TaN in P63/mmc, No. 194
functional: PET-MAD-S 1.6 (machine-learned potential)
atomic volume: 10.6 Å³ per atom
observed: volume 9.89 Å³/atom (diffraction)

Hf2TaC3 in C2/m, C2/m order with 50% unlike pairs
functional: r²SCAN
DOS within ~0.4 eV of EF: 0.197 states/eV per atom

NaLiNb2O6 in R3
functional: LDA
reciprocal of the direction-averaged inverse hole effective mass: 2.774 m0

HfTiFe2H2 in Amm2, No. 38
functional: r²SCAN
remark: doubtful
DOS within ~0.2 eV of EF: 0.564 states/eV per atom
spin polarization near the Fermi level: -38.74 %
largest local magnetic moment (spin contribution): 1.800 μ_B

zinc-blende SrO
functional: PBE+D3
atomic volume: 21.9 Å³ per atom
observed: SrO (Fm-3m): volume 17.18 Å³/atom (diffraction)

Li2ZnCoF7 in Imma, No. 74
functional: PBE+U
length of lattice vector a: 7.455 angstrom
lattice constant b: 10.27 angstrom
c-axis length: 6.826 angstrom

2H-CuGaO2
functional: GGA-PBEsol
lowest zone-center optical phonon frequency (negative if imaginary): 54.27 cm⁻¹
mean high-frequency relative permittivity: 5.932
long-wavelength index of refraction (isotropic average): 2.436

HgZn4Se4Te in Imm2, +2.4% biaxial strain in the (001) plane
functional: GGA-PBE
average electron effective mass: 0.05 m0

Sn2SSe2Te in P3m1, No. 156, pressurized to 4 GPa
functional: PBE+D3(BJ)
DOS within ~0.2 eV of EF: 0.496 states/eV per atom

Ir5Co3Al8 in Pmmm, No. 47
functional: GGA-PBEsol
calculated band gap: 0.00 eV

InAlPSb in P3m1, No. 156
functional: LAK
atomic volume: 28.6 Å³ per atom

TaCo2Al in P4/mmm, No. 123
functional: r²SCAN
DOS within ~0.2 eV of EF: 0.628 states/eV per atom
Fermi velocity averaged over the Fermi surface: 4.177 10⁵ m/s

PtNiAl3 in P3m1, No. 156
functional: GGA-PBE
out-of-plane (c-axis) ρλ product: 23.70 10⁻¹⁶ Ω m²

MoGe in P213, No. 198
functional: PET-OMat-S (machine-learned potential)
lowest zone-center optical phonon frequency (negative if imaginary): 112.2 cm⁻¹

SrBiS2F, nanosheet
functional: LDA
remark: doubtful: it includes the strain energy of another functional's geometry
ΔEf: -1.91 eV atom⁻¹

rock-salt SrS in Fm-3m, No. 225, pressurized to 4.5 GPa
functional: r²SCAN
average electron effective mass: 0.39 m0